Calculated properties

## triclinic C<sub>38</sub>H<sub>20</sub>N<sub>4</sub>O<sub>2</sub> (#2)
HSE06 hybrid DFT results
calculated smallest direct gap: 1.31 eV
calculated band-gap energy (incl. SOC): 1.29 eV

## C18H16FNO2 (P21)
r2SCAN+rVV10 results
nearest-neighbour H–N distance: 1.04 Å
nearest-neighbour C–H distance: 1.08 Å
nearest-neighbour C–O distance: 1.25 Å
nearest-neighbour C–F distance: 1.35 Å
nearest-neighbour C–C distance: 1.37 Å

## cubic Ba<sub>4</sub>AgBi<sub>3</sub>O<sub>12</sub> (barium silver bismuth oxide) (#229)
r2SCAN meta-GGA results
real dielectric function ε<sub>1</sub>(633 nm): 4.3
optical dielectric constant (imaginary part, 633 nm): 3.1

## monoclinic U<sub>2</sub>O<sub>3</sub>Cl<sub>4</sub> (#12)
r2SCAN+rVV10 results
U-site μ<sub>spin</sub> magnitude (incl. SOC): 0.82 Bohr magnetons

## Ba2MoN3 (Cmce)
r2SCAN meta-GGA results
EFG V<sub>zz</sub> (Mo): -7.04 ×10²¹ V/m²
asymmetry parameter η of the Mo EFG tensor: 0.42
modulus of the molybdenum nuclear quadrupole coupling e²Qq/h: 3.74 MHz
maximum molybdenum nuclear quadrupole resonance (NQR) frequency: 1.09 MHz

## hexagonal intermetallic Ba<sub>2</sub>Sr<sub>3</sub>InGa<sub>5</sub> (#187)
r2SCAN meta-GGA results
absorptive part of the interband relative permittivity at 0.5 eV: 47
absorptive part of the interband relative permittivity at 0.75 eV: 39
absorptive part of the interband relative permittivity at 1 eV: 33
absorptive part of the interband relative permittivity at 1.25 eV: 26
absorptive part of the interband relative permittivity at 1.5 eV: 20
absorptive part of the interband relative permittivity at 2 eV: 16

## tetragonal intermetallic LaRhPdIn<sub>2</sub> (#129)
r2SCAN meta-GGA results
real dielectric function ε<sub>1</sub>(633 nm): -5.5
optical dielectric constant (imaginary part, 633 nm): 15

## cubic intermetallic Fe<sub>2</sub>WAl (#225)
r2SCAN meta-GGA results
fractional change in magnetic moment per fractional change in volume: 2.71
bulk modulus (K): 184 GPa

## trigonal Na<sub>2</sub>SeF<sub>6</sub> (#162)
r2SCAN meta-GGA results
conduction-band effective mass parallel to the ab plane: 1.7 mₑ
electron effective mass along [001]: 2.1 mₑ

## triclinic LiCo<sub>2</sub>TeO<sub>6</sub> (#1)
r2SCAN+U results
effective electron mass at 9° to the c direction: 4.3 mₑ
electron effective mass along a direction 23° from [110]: 5.1 mₑ
electron effective mass along a direction 9° from [1−10]: 8.6 mₑ

## orthorhombic intermetallic LaMnNi<sub>4</sub> (#65)
r2SCAN meta-GGA results
magnetic moment at the La site: -0.11 Bohr magnetons
magnetic moment at the Mn site: 3.63 Bohr magnetons
experiment: LaMnNi4 (alloy, P6/mmm): ordered moment 3.25 μB (for Mn, 30 K, neutron powder diffraction)

## monoclinic intermetallic Sr<sub>5</sub>Sn<sub>2</sub> (#15)
r2SCAN meta-GGA results
product of resistivity and electron mean free path along the least favourable axis: 239 ×10⁻¹⁶ Ω m²

## tetragonal intermetallic Ba<sub>2</sub>Zn<sub>4</sub>Al<sub>3</sub>Sn (#115)
r2SCAN meta-GGA results
spectral width of the indefinite-permittivity range: 0.00 eV
average imaginary part of the interband relative permittivity (800–2500 nm): 23

## Rb3SrMg2F9 (P-3m1)
HSE06 hybrid DFT results
calculated smallest direct gap: 9.00 eV
calculated band-gap energy (incl. SOC): 8.92 eV

## orthorhombic intermetallic EuPdPt (#74)
r2SCAN meta-GGA results
modulus of the palladium nuclear quadrupole coupling e²Qq/h: 191 MHz
maximum palladium nuclear quadrupole resonance (NQR) frequency: 57.2 MHz

## monoclinic Cu<sub>2</sub>Ta<sub>4</sub>O<sub>11</sub> (copper tantalum oxide) (#15)
r2SCAN meta-GGA results
C<sub>44</sub>: 89.4 GPa
C<sub>55</sub>: 82.9 GPa
C<sub>66</sub>: 17.1 GPa
C<sub>15</sub>: 13.1 GPa
C<sub>25</sub>: -8.2 GPa
C<sub>35</sub>: 3.8 GPa

## cubic intermetallic V<sub>6</sub>RhSn (#200)
r2SCAN meta-GGA results
C<sub>11</sub>: 315 GPa
C<sub>12</sub>: 86.5 GPa
C<sub>44</sub>: 71.9 GPa

## Zr8Bi (I4/mmm)
r2SCAN meta-GGA results
⟨V<sub>Bader</sub>⟩(Zr): 22.2 Å³
⟨V<sub>Bader</sub>⟩(Bi): 32.4 Å³

## orthorhombic intermetallic Ca<sub>2</sub>MgRh<sub>2</sub> (#71)
r2SCAN meta-GGA results
C<sub>44</sub>: 21.2 GPa
C<sub>55</sub>: 36.6 GPa
C<sub>66</sub>: 33.0 GPa

## orthorhombic C<sub>8</sub>H<sub>16</sub>Br<sub>4</sub>S<sub>4</sub>Sn (#63)
r2SCAN+rVV10 results
volume: 12.8 A^3/atom

## monoclinic ZnVF<sub>6</sub> (zinc vanadium fluoride) (#12)
HSE06 hybrid DFT results
calculated band gap E<sub>g</sub>: 3.34 eV

## orthorhombic YPtGe (yttrium platinum germanide) (#44)
r2SCAN meta-GGA results
N_4d(E<sub>F</sub>) of Y in states/(eV·Y atom): 0.36
N_5d(E<sub>F</sub>) of Pt in states/(eV·Pt atom): 0.18
N_4s(E<sub>F</sub>) of Ge in states/(eV·Ge atom): 0.018
N_4p(E<sub>F</sub>) of Ge in states/(eV·Ge atom): 0.28

## orthorhombic Cr<sub>2</sub>RhWO<sub>8</sub> (chromium rhodium tungsten oxide) (#65)
r2SCAN+U results
electron DOS mass m<sub>de</sub>: 5.4 mₑ
N<sub>c</sub> at 300 K: 3.2e+20 cm^-3
energy separation to the next conduction band of the same spin: 0.52 eV
m<sub>h</sub>*: 2.4 mₑ
valence-band density-of-states effective mass: 2.4 mₑ
300 K effective density of valence-band states N<sub>V</sub>: 9.5e+19 cm^-3

## monoclinic TaMoS<sub>4</sub> (tantalum molybdenum sulfide) (#8)
HSE06 hybrid DFT results
max. abs. magnetic moment per Mo atom (within atomic spheres): 0.40 Bohr magnetons